Computed values

| compound | space group | system | lab value | method | result |
|---|---|---|---|---|---|
| LiGdO2 | P21/c | - | - | DFT-r2SCAN | heat of formation -3.07 eV atom⁻¹ |
| BaLa2FeS5 | I4/mcm | - | - | DFT-r2SCAN | total magnetic moment per atom 0.00 μB per atom |
| VTeS | C2/m | double counting: fixed, kelvin: 600 | - | PBEsol+DMFT at 600 K with a fixed double counting | magnetic-ion contribution to the states at the poorer edge of the DMFT gap (0 if there is no gap or a wide band sets it) 0.0 % |
| K2LiScH6 | Fm-3m | no spin | - | DFT-r2SCAN | volumetric mass density 1.62 g/cc; cohesive energy (E_coh) 2.52 eV atom⁻¹ |
| CuSe2Cl | P21 | - | - | r2SCAN+rVV10 | heat of formation -0.36 eV atom⁻¹ |
| KGeI3 (potassium germanium triiodide) | P21/m | - | - | r2SCAN+rVV10 | volumetric mass density 4.15 g/cc; energy above the convex hull of competing phases 34 meV atom⁻¹; cohesive energy (E_coh) 2.70 eV atom⁻¹ |
| PdBr4 | P2/c | - | - | rev-vdW-DF2 | total magnetic moment per atom 0.00 μB per atom |
| Y2NiPd3In2 | P-4m2 | - | - | DFT-r2SCAN | volumetric mass density 8.72 g/cc; energy above the convex hull of competing phases 59 meV atom⁻¹; cohesive energy (E_coh) 4.48 eV atom⁻¹; total DOS at the Fermi energy 0.52 per eV per atom |
| B2O3 (boric oxide) | Ccc2 | - | B2O3 (amorphous): density = 1.8 g/cm³; B2O3 (hexagonal, P3121): cohesive energy = 6.4718 eV per atom (0 K) | DFT-r2SCAN | volumetric mass density 2.04 g/cc; energy above the convex hull of competing phases 45 meV atom⁻¹; cohesive energy (E_coh) 6.68 eV atom⁻¹ |
| CaTe (calcium monotelluride) | F-43m | - | - | r2SCAN+rVV10 | total magnetic moment per atom 0.00 μB per atom |
| Cs2BeHBr3 | Pnma | - | - | HSE06+D3 | volume per atom 30.8 Å³/atom |
| CaMn4Zn4Ge4 | Imm2 | - | - | DFT-r2SCAN | maximum local magnetic moment 3.46 Bohr magnetons; saturation magnetization 0.00 T; magnitude of the spin polarisation P at the Fermi energy 0.0 %; energetic preference for ferromagnetism over the lowest-lying alternative ordering -8 meV per magnetic atom |
| Cs7V2F11 | I4/mmm | bands: r2scan | - | constrained RPA (on r2SCAN's bands without spin) | U_cRPA (frontier d bands) 6.8 eV; intra-atomic exchange parameter J_cRPA for the frontier d states 0.50 eV; U_cRPA/W for the frontier d states 7.07; ion-to-ion electron-transfer cost over the orbitals' spread due to hopping 9.34 |
| SrGaGe | P63mc | - | - | DFT-r2SCAN | bulk modulus 51 GPa |
| NaAg2F3 | R-3m | - | - | DFT-HSE06 | calculated Eg (direct) 2.42 eV |
| AgYTe2 | R-3m | - | - | DFT-r2SCAN | total magnetic moment per atom 0.00 μB per atom |
| ThTaN3 | Pnma | - | - | r2SCAN+rVV10 | volumetric mass density 11.61 g/cc; energy above the convex hull of competing phases -196 meV atom⁻¹; cohesive energy (E_coh) 7.60 eV atom⁻¹ |
| ZnAl3TiN5 | P63mc | - | - | DFT-HSE06 | calculated band gap 2.23 eV |
| LiGeP | P3m1 | - | - | rev-vdW-DF2 | volumetric mass density 3.22 g/cc; energy above the convex hull of competing phases 58 meV atom⁻¹ |
| Gd2AlGe2 | P4/mbm | - | Gd2AlGe2 (C2/c): volume = 21.62 Å³/atom (diffraction) | DFT-r2SCAN | volume per atom 21.6 Å³/atom |
| KVMoF6 | Pmmm | - | - | r2SCAN+U | heat of formation -2.93 eV atom⁻¹ |
| Ba3Lu2O5Cl2 | I4/mmm | - | - | DFT-PBE | volume per atom 20.0 Å³/atom |
| RbYCl4 | P-1 | - | - | r2SCAN0 | calculated band gap 7.43 eV |
| Li3IrO4 | P-1 | - | - | DFT-PBE | maximum local magnetic moment 0.29 Bohr magnetons; saturation magnetization 0.00 T; magnitude of the spin polarisation P at the Fermi energy 0.0 %; energetic preference for ferromagnetism over the lowest-lying alternative ordering -7.4 meV per magnetic atom |
| Cs3LiPb4 | Cmcm | - | - | DFT-PBE | volumetric mass density 5.76 g/cc; energy above the convex hull of competing phases -8 meV atom⁻¹; cohesive energy (E_coh) 2.21 eV atom⁻¹ |
| Cs2S2O7 (caesium pyrosulfate) | C2 | - | - | DFT-r2SCAN | calculated band gap 5.82 eV |
| Sr2Cu2ThSe5 | C2/m | - | - | r2SCAN+rVV10 | total magnetic moment per atom 0.00 μB per atom |
| Fe(OH)2F | C2 | transition: Néel | - | r2SCAN linear response, Monte Carlo | AFM transition temperature T_N from linear-response Jij 520 K |
| KZnSb | P213 | - | - | DFT-HSE06 | calculated Eg (direct) 1.64 eV |
| NiCrF6 | R-3 | - | - | DFT-r2SCAN | volumetric mass density 4.09 g/cc; energy above the convex hull of competing phases -47 meV atom⁻¹; cohesive energy (E_coh) 4.25 eV atom⁻¹ |
| TlBa2TaO6 | Fm-3m | - | - | DFT-r2SCAN | heat of formation -2.68 eV atom⁻¹ |
| Bi2O2Se (bismuth oxyselenide) | I4/mmm | - | formation enthalpy = -437.7 kJ/mol (298 K, temperature dependence of measured decomposition pressure) | DFT-PBE | heat of formation -0.95 eV atom⁻¹ |